{"compound": "scheelite-type LuVO4", "space_group": "I41/a", "method": "vdW-DF2", "calculated minimum direct band gap [eV]": 2.532, "lab value": "LuVO4 (I41/amd): band gap 3.8 eV (single crystal)"}
{"compound": "strontium orthogermanate", "space_group": "Fddd", "system": "+1.6% [100] uniaxial strain", "method": "HSE", "calculated minimum direct band gap [eV]": 5.297}
{"compound": "α-silver gallate", "space_group": "R-3m", "method": "HSE", "calculated minimum direct band gap [eV]": 3.422, "lab value": "AgGaO2 (Pna21): band gap 2.19 eV (powder)"}
{"compound": "LiZnCdGaSe4", "space_group": "I-4", "system": "+2.25% isotropic strain within the (110) plane", "method": "HSE", "calculated minimum direct band gap [eV]": 2.310, "reciprocal of the direction-averaged inverse hole effective mass [m_e]": 0.403, "E(ε) − E(0) [meV atom⁻¹]": 6.378, "mean in-plane stress (negative in compression) [GPa]": 1.821}
{"compound": "C11H24Cl6Tl2Te2", "space_group": "P-1", "method": "HSE06+D3", "calculated minimum direct band gap [eV]": 3.575, "reciprocal of the direction-averaged inverse hole effective mass [m_e]": 4.177}
{"compound": "Ga4Al3P2As5", "space_group": "Imm2", "system": "4 GPa", "method": "HSEsol", "calculated minimum direct band gap [eV]": 1.933}
{"compound": "cubic perovskite potassium trifluoromagnesate", "method": "GW (G0W0 from PBE)", "calculated minimum direct band gap [eV]": 11.70}
{"compound": "potassium sodium bismuth antimonide (K6Na6BiSb3)", "space_group": "Cm", "method": "r2SCAN0", "calculated minimum direct band gap [eV]": 1.521}
{"compound": "cubic perovskite sodium metaniobate", "system": "2 GPa", "method": "SCAN0", "calculated minimum direct band gap [eV]": 4.982, "lab value": "NaNbO3 (Pbcm) at ambient pressure: smallest direct gap 4.45 eV (295 K, spectroscopic ellipsometry)"}
{"compound": "monochlorogermane", "space_group": "Cmc21", "system": "1 GPa", "method": "HSE06+D3", "calculated minimum direct band gap [eV]": 6.180}
{"compound": "tantalum niobium oxide (TaNbO5)", "space_group": "Cm", "system": "shear strain of +4.5% between the [001] and [010] directions", "method": "HSE", "calculated minimum direct band gap [eV]": 4.499, "E(ε) − E(0) [meV atom⁻¹]": 2.537, "τ [GPa]": 1.014}
{"compound": "alpha-CsPbI3", "space_group": "Pm-3m", "method": "GGA-PBEsol", "calculated minimum direct band gap [eV]": 1.202}